Nb3Mo5 in C2 was studied in DFT-HSE06, where its formation energy equals -0.1 eV/atom.
tetragonal AgIr3Ru2 in P4/mmm, #123 was studied in DFT-HSE06, where its formation energy equals 0.1 eV/atom.
ZnGa3Ge4 in Imm2 was studied in DFT-HSE06 (remark: doubtful: it includes the strain energy of another functional's geometry), where its formation energy equals 0.3 eV/atom.
rhombohedral Y3LaBa3O9 in R3, #146 was studied in r²SCAN+D3(BJ)-ATM (remark: doubtful: it includes the strain energy of another functional's geometry), where its formation energy equals -3.5 eV/atom.
In2GaAs2Sb in Cm was studied in DFT-PBEsol, where its formation energy equals -0.2 eV/atom.
rhombohedral Si2Se3 in R-3m, #166 was studied in DFT (LDA), where its formation energy equals -0.3 eV/atom.
monoclinic Cr5Mo in C2/m, #12 was studied in DFT (LDA) (remark: doubtful: it includes the strain energy of another functional's geometry), where its formation energy equals 0.1 eV/atom.
Within MS-B86bl, hexagonal AgZn2Lu3Li3 in P-62m, #189 is found to have a formation energy of -0.2 eV/atom.
trigonal Sn2VS2Se4 in P3m1, #156 was studied in DFT-PBEsol (remark: doubtful: it includes the strain energy of another functional's geometry), where its formation energy equals -0.4 eV/atom.
monoclinic SnPb2MgTe4 in P2/m, #10 was studied in DFT-PBEsol, where its formation energy equals -0.5 eV/atom.
Within PET-OMat-S+D3(BJ) (machine-learned potential), orthorhombic GaScTe3 in Cmc21, #36 is found to have a formation energy of -0.7 eV/atom.
Within DFT-r2SCAN, Ca2Ga4Se7S in Pm is found to have a formation energy of -1.2 eV/atom.
cubic K2CsSb was studied in DFT-r2SCAN, where its formation energy equals -0.6 eV/atom.
CoRu3 in C2/m was studied in DFT-HSE06, where its formation energy equals 0.4 eV/atom.
Measurements on CdF2 (Fm-3m) find a formation enthalpy of -700 kJ/mol (298 K, thermochemical tables). Within TM, cotunnite-type CdF2 is found to have a formation energy of -2.3 eV/atom.
Within PET-OMat-S (machine-learned potential), cubic LaAgMgCa in F-43m, #216 is found to have a formation energy of -0.2 eV/atom.
tetragonal TiCs2I2Br4 in I4/mmm, #139 was studied in r²SCAN+D3(BJ)-ATM, where its formation energy equals -1.8 eV/atom.
rhombohedral Al2C3N6 in R-3c, #167 was studied in DFT-HSE06, where its formation energy equals -0.4 eV/atom.
Within r²SCAN+D3(BJ), monoclinic Ga4TeSe3 in Pm, #6 is found to have a formation energy of -0.6 eV/atom.
monoclinic SnIn2GeS4 in P2/m, #10 was studied in MACE-MPA-0 (machine-learned potential), where its formation energy equals -0.3 eV/atom.
Within RPA@r²SCAN, V4Ni in C2/m is found to have a formation energy of 0.0 eV/atom.
Within optPBE-vdW, triclinic BiSb5O8S in P1, #1 is found to have a formation energy of -1.3 eV/atom.
Within OFR2, Hf2Zr2CN in Cmmm is found to have a formation energy of -1.1 eV/atom.
Within LAK, monoclinic Zr6C5 in C2/m, #12 (remark: doubtful: it includes the strain energy of another functional's geometry) is found to have a formation energy of -0.9 eV/atom.